First-principles data

r2SCAN gives CsRbAu2Cl2F4 in Cm a volume per atom of 25.6 Å³/atom. PET-OMAD-S (machine-learned potential) gives CuAu-ordered Ga2AsSb an isotropic shear modulus μ (Hill approximation) of 32.72 GPa, a Hill-averaged Young's modulus of 81.60 GPa, a C11 of 101.8 GPa, a C12 of 19.75 GPa, a C13 of 39.42 GPa and a C33 of 82.86 GPa. LDA predicts that HfFe5 in Cmmm (remark: doubtful: it includes the strain energy of another functional's geometry) has an E_form of 0.00 eV/atom. LDA gives 2H-MoTe2 (applied [1-100]–[0001] shear of +4.5%) (remark: without LO-TO splitting) a highest Γ-point phonon frequency of 296 cm-1. Experimentally, unstrained MoTe2 (P63/mmc) has a highest zone-centre phonon of 290 cm⁻¹ (micro-Raman). HSE06 gives hexagonal TaB2 (-2% [11-20] uniaxial strain) a D(E) averaged from about 0.2 eV below to about 0.2 eV above EF of 0.279 states/eV per atom, a Fermi velocity averaged over the Fermi surface of 10.41 10⁵ m/s, a strain energy of 6.671 meV atom⁻¹ and a tension-positive uniaxial stress of -12.22 GPa. r2SCAN predicts that Ni5Au in P4/mmm (remark: without LO-TO splitting) has a highest Γ-point phonon frequency of 277 cm-1. mBEEF predicts that Au3AgZn2 in P4/mmm has a calculated band gap Eg of 0.00 eV. SevenNet-0 (machine-learned potential) gives Mn2Fe2HfZrSi4 in C222 (applied [010]–[001] shear of +1.8%) (remark: doubtful: it relaxed to a cell whose proportions differ from the given one's by over 8%) a lowest zone-center optical phonon frequency (negative if imaginary) of 64.42 cm-1.